With DFT-PBEsol, we obtain for CsRb2Ir3S6 (Cm) (+2% biaxial strain in the (001) plane) (remark: without LO-TO splitting) a highest-frequency Γ mode without LO–TO splitting of 363 cm-1.

Calculations on PdAuAg (I4mm) with EAM (force field) yield a lowest zone-center optical phonon frequency (negative if imaginary) of 86.53 cm-1.

Calculations on the Ca-Y-Zn compound CaYZn (I4mm) with DFT-r2SCAN yield a theoretical E_g of 0.00 eV.

Calculations on V3Mo5 (P4/mmm) (-1.5% biaxial strain in the (001) plane) with SevenNet-0 (machine-learned potential) (remark: without LO-TO splitting) yield a highest-frequency Γ mode without LO–TO splitting of 220 cm-1.

Calculations on the Ti-Zn-Ga compound Ti2ZnGa3 (R-3m) with DFT-r2SCAN yield a phonon resistivity ρ_ph perpendicular to c at T = 300 K of 29.41 μΩ·cm, a phonon-limited electrical resistivity ρ_c at 300 K of 34.01 μΩ·cm, an electron-phonon coupling strength λ of 0.182 and an electron mean free path λ (300 K) of 6.633 nm.

With DFT-r2SCAN, we obtain for ScIrSi3 (I4mm) (remark: without LO-TO splitting) a highest-frequency Γ mode without LO–TO splitting of 459 cm-1.

With r2SCAN-L, we obtain for SnGe3C2 (P3m1) an electronic DOS in a window of about ±0.2 eV centered on the Fermi energy of 0.117 states/eV per atom.

Calculations on NbIrSi (niobium iridium silicide) (F-43m) with DFT-HSE06 yield a theoretical E_g of 1.15 eV.

Calculations on TiNbN (titanium niobium nitride) (P4/nmm) with r2SCAN+rVV10 yield an electronic DOS in a window of about ±0.2 eV centered on the Fermi energy of 0.408 states/eV per atom.

With DFT-PBEsol, we obtain for YRhBC (P4/nmm) a ΔH_f of -0.56 eV atom⁻¹.

With DFT-r2SCAN, we obtain for PbGe8Si3 (P3m1) (at 1 GPa) an a-axis lattice constant of 4.003 angstrom, a unit cell dimension c of 19.92 angstrom, a density of 5.242 g/cm³, a mean nearest-neighbour (NN) spacing of 2.434 angstrom, a min. Ge–1NN distance of 2.387 angstrom and a largest Ge–ligand distance in the first coordination shell of 2.698 angstrom.

Calculations on LiYS2 (I41/amd) with SCAN+rVV10 yield a theoretical E_g of 2.39 eV.

When unstrained NiSi (Pnma) is measured, the volume is 12.15 Å³/atom (diffraction). With BEEF-vdW, we obtain for B31 NiSi (+3% biaxial strain in the (001) plane) a volume per atom of 12.6 Å3/atom.

With DFT-HSE06, we obtain for LaAuO2 (lanthanum gold oxide) (R-3m) (+1.5% biaxial strain in the (0001) plane) a lowest zone-center optical phonon frequency (negative if imaginary) of 81.80 cm-1.

Calculations on BeCd5Te6 (beryllium cadmium telluride) (R3) with DFT-PBEsol (remark: doubtful) yield a one-third of the trace of the high-frequency dielectric tensor of 8.502 and a static refractive index n(0) averaged over directions of 2.916.

With DFT-PBEsol, we obtain for CsGaH4 (cesium gallium hydride) (F-43m) an ε_s of 5.5.

With Stillinger-Weber (force field), we obtain for CdZn3Se4 (cadmium zinc selenide) (P-4m2) (-1.5% biaxial strain in the (110) plane) a lowest zone-center optical phonon frequency (negative if imaginary) of 62.20 cm-1.

Calculations on ZrNiSi (zirconium nickel silicide) (P63mc) with DFT-r2SCAN (remark: doubtful) yield a phonon resistivity ρ_ph perpendicular to c at T = 300 K of 35.79 μΩ·cm, a phonon-limited electrical resistivity ρ_c at 300 K of 110.8 μΩ·cm, an electron-phonon coupling strength λ of 0.327 and an electron mean free path λ (300 K) of 31.43 nm.

Experiment gives SiO2 (amorphous, silica glass) at ambient pressure a bulk modulus of 37 GPa. Calculations on SiO2 (C2221) (at 4 GPa) with DFT-r2SCAN yield a bulk elastic modulus of 41 GPa.

Calculations on BaYLi2 (P4/mmm) with DFT-r2SCAN yield an a-axis lattice constant of 4.016 angstrom, a unit cell dimension c of 8.248 angstrom, a density of 2.997 g/cm³, a mean nearest-neighbour (NN) spacing of 3.416 angstrom and an average distance between Li and its 5 nearest neighbours of 3.329 angstrom.

With DFT-r2SCAN, we obtain for the Ta-Rh compound TaRh2 (Cmmm) (-0.8% biaxial strain in the (001) plane) (remark: without LO-TO splitting) a highest-frequency Γ mode without LO–TO splitting of 240 cm-1.

Calculations on Ga2AlPSb2 (P3m1) with PET-OMat-S (machine-learned potential) yield a bulk elastic modulus of 52 GPa.

Calculations on Ba4AlGaTe8 (barium aluminum gallium telluride) (Pm) with PET-OMat-S (machine-learned potential) yield a G_H of 12.72 GPa, a Hill Young's modulus E_H of 32.42 GPa, a highest phonon frequency at q = 0 for the cell used in the calculation of 319.6 cm-1, a Ba2AlTe4–Ba2GaTe4 mixing energy (P21/m endmembers as reference) of 0.144 meV/atom, an isotropic Poisson ratio (VRH) of 0.274 and a longitudinal acoustic velocity (polycrystalline average) of 2.804 km/s.

With rVV10, we obtain for Ti4STe7 (P3m1) a ΔH_f of -0.63 eV atom⁻¹.

With DFT (LDA), we obtain for Co2WAl (P4/mmm) a bulk elastic modulus of 264 GPa.

Calculations on Ag2BiAsO6 (C2) (-1.2% uniaxial strain along [100]) with DFT-r2SCAN yield an a-axis lattice constant of 5.314 angstrom, a lattice parameter b of 9.208 angstrom, a unit cell dimension c of 6.151 angstrom, a density of 7.213 g/cm³, a mean nearest-neighbour (NN) spacing of 1.971 angstrom and a min. Bi–1NN distance of 2.109 angstrom.

With DFT-r2SCAN, we obtain for the Nb-Mo compound NbMo (Pm-3m) an a-axis lattice constant of 3.220 angstrom, a density of 9.396 g/cm³, a mean nearest-neighbour (NN) spacing of 2.788 angstrom and a shortest interatomic distance involving Mo of 2.788 angstrom.

With DFT (LDA), we obtain for Na8Se3O (Pm-3m) (remark: doubtful) a directionally averaged hole effective mass (harmonic mean) of 1.262 m0.

With DFT-PBEsol, we obtain for CsKPF6 (P3m1) a ΔH_f of -2.51 eV atom⁻¹.

With DFT-r2SCAN, we obtain for CuInGeTe3Se (P1) a ΔH_f of -0.28 eV atom⁻¹.

Calculations on the V-In compound V3In (P4/mmm) with MACE-MPA-0 (machine-learned potential) yield a highest phonon frequency at q = 0 for the cell used in the calculation of 190.3 cm-1.

With rSCAN, we obtain for La2CoNiSe6 (lanthanum cobalt nickel selenide) (R-3) a ΔH_f of -1.17 eV atom⁻¹.